Computed values

formula & space group & method & average volume per atom [Å^3/atom] & measured \\
\hline
CrB-type ScSi & - & r2SCAN0 & 17.9 & - \\
B3 BeS & - & r2SCAN+D3 & 14.2 & - \\
Heusler Ru2MnGa & Fm-3m & r²SCAN & 13.2 & - \\
chalcopyrite SnCdAs2 & - & r²SCAN & 28.4 & - \\
half-Heusler NiDySb & - & PBE0 & 20.9 & volume 20.92 Å³/atom (diffraction) \\
rock-salt CaSe & - & PET-OMat (a learned potential that was trained on PBE), at its own relaxed structure and not DFT's & 26.6 & - \\
iron oxide (Fe4O5) & #63 & AM05 & 9.5 & volume 9.94 Å³/atom (diffraction) \\
BaMgF4 & Cmc21 & revTPSS & 14.8 & volume 14.43 Å³/atom (10 K, diffraction) \\